Q: What does PBE0 give for Cs₂ZrSeCl₄ (space group P4mm)?
A: The calculated smallest direct gap is 4.02 eV and the ρ is 3.20 g/cm³.

Q: What does r2SCAN give for the lithium cadmium zinc fluoride Li₂CdZnF₆ (space group R3)?
A: The calculated smallest direct gap is 4.68 eV.

Q: What does HSE06 give for ilmenite AgSbO₃ (space group R-3)?
A: The calculated smallest direct gap is 1.98 eV, the ρ is 6.59 g/cm³ and the energy relative to competing phases is 13 meV atom⁻¹.
Measurements on AgSbO3 (Fd-3m) find an optical gap of 2.3 eV (at room temperature, by spectroscopic ellipsometry, on a polished pressed pellet).

Q: What does HSE06 give for the gold indium tin telluride AuInSnTe₄ (space group I-4)?
A: The calculated smallest direct gap is 0.71 eV.

Task: estimate the HSE06 result for the silver palladium chloride Ag₂PdCl₄ (space group Cmce).
Answer: calculated smallest direct gap 2.42 eV

Q: What does HSE06 give for Li₃SbTe₃ (space group R3m)?
A: The calculated smallest direct gap is 2.05 eV, the ρ is 4.39 g/cm³ and the energy relative to competing phases is 70 meV atom⁻¹.

Task: estimate the HSE06 result for BS (space group P-3m1).
Answer: calculated smallest direct gap 4.32 eV

Task: estimate the HSE06 result for the lithium magnesium nitride LiMgN (space group Pnma).
Answer: calculated smallest direct gap 3.49 eV
In the lab, LiMgN (alloy, Fm-3m) shows a band gap of 3.3 eV.

Q: What does r2SCAN+rVV10 give for the silver lead bromide AgPb₂Br₅ (space group C2/c)?
A: The calculated smallest direct gap is 2.31 eV.

Task: estimate the HSE06 result for LiCd₂SbI₂ (space group I-4m2).
Answer: calculated smallest direct gap 1.91 eV

Task: estimate the r2SCAN result for Li₂P₂S₆ (space group C2/m).
Answer: calculated smallest direct gap 2.49 eV

Q: What does HSE06 give for the platinum iodide PtI₂ (space group C2/m)?
A: The calculated smallest direct gap is 2.05 eV.

Q: What does HSE06 give for AgCNO (space group Cmcm)?
A: The calculated smallest direct gap is 3.47 eV.

Q: What does HSE06 give for BiRhS (space group Pca21)?
A: The calculated smallest direct gap is 1.08 eV.

Task: estimate the HSE06 result for the sodium tungsten sulfide Na₂WS₄ (space group I-42m).
Answer: calculated smallest direct gap 2.24 eV

Q: What does HSE06 give for CaB₄O₇ (space group R-3)?
A: The calculated smallest direct gap is 7.01 eV.

Task: estimate the HSE06 result for Na₃NbSbO₂(PO₄)₃ (space group Cc).
Answer: calculated smallest direct gap 3.91 eV and calculated band-gap energy (incl. SOC) 3.90 eV

Task: estimate the HSE06 result for Bi₂In₂Te₃Se₂ (space group R-3m).
Answer: calculated smallest direct gap 0.62 eV

Q: What does HSE06 give for La₂(N₂)(CN₂) (space group R-3m)?
A: The calculated smallest direct gap is 2.39 eV.

Q: What does HSE06 give for Bi₂IBr (space group C2/m)?
A: The calculated smallest direct gap is 1.38 eV.
In experiments on BiBr0.5I0.5 (alloy, C2/m), the band gap is 0.1 eV (77 K, laser ARPES on cleaved).

Q: What does HSE06+D3 give for the lithium magnesium selenide Li₂Mg₂Se₃ (space group R-3m)?
A: The calculated smallest direct gap is 3.96 eV, the ρ is 3.97 g/cm³ and the energy relative to competing phases is 16 meV atom⁻¹.

Q: What does r2SCAN give for the magnesium gold oxide MgAu₂O₄ (space group I4₁/a)?
A: The calculated smallest direct gap is 1.86 eV.

Q: What does HSE06 give for the bismuth cadmium titanium oxide Bi₂CdTiO₆ (space group R3)?
A: The calculated smallest direct gap is 4.12 eV, the ρ is 8.01 g/cm³ and the energy relative to competing phases is 37 meV atom⁻¹.

Task: estimate the HSE06 result for Ba₅Hf₅Ge₂S₁₉ (space group P2₁).
Answer: calculated smallest direct gap 2.11 eV